| Crystal | Symmetry | Method | V/N [Å^3/atom] | experiment |
|---|---|---|---|---|
| intermetallic CrRh4IrGa2 | P4/mmm, tetragonal | r2SCAN | 13.7 | - |
| LuCu3Fe4O12 | Im-3 | r2SCAN+U | 9.9 | volume 9.74 Å³/atom (300 K, diffraction) |
| Y8CN3S3 | R-3m | r2SCAN | 18.8 | - |
| BiNiPtO6 | P42nm | r2SCAN+U | 11.6 | - |
| nickel titanium vanadium sulfide NiTiVS4 | Cm, monoclinic | r2SCAN | 16.3 | - |
| intermetallic Pt3Cu5 | C2/m, monoclinic | r2SCAN | 13.0 | - |
| SrCrAmNbO6 | F-43m, cubic | r2SCAN+U | 12.3 | - |
| Rb4Ge3B6O17 | Cc, monoclinic | r2SCAN | 13.6 | volume 13.53 Å³/atom (293 K, diffraction) |
| magnesium nickel niobium oxide Mg30NiNbO32 | P4/mmm, tetragonal | r2SCAN+U | 9.4 | - |
| actinium rhodium bromide AcRhBr | R-3m, rhombohedral | r2SCAN+rVV10 | 30.3 | - |
| intermetallic TiPdAl | P6_3/mmc, hexagonal | r2SCAN | 15.3 | - |
| C20H30Li2N2O12 | P-1, triclinic | r2SCAN+rVV10 | 8.8 | - |
| RbRuHCl6 | P-1, triclinic | r2SCAN+rVV10 | 23.2 | - |
| barium lutetium chromium sulfide Ba3LuCrS6 | R-3c, rhombohedral | r2SCAN+rVV10 | 24.9 | - |
| yttrium zinc nitride Y3ZnN | Pm-3m, cubic | r2SCAN | 21.6 | - |
| lanthanum nickel phosphide LaNi4P3 | P4/mmm, tetragonal | r2SCAN | 14.6 | - |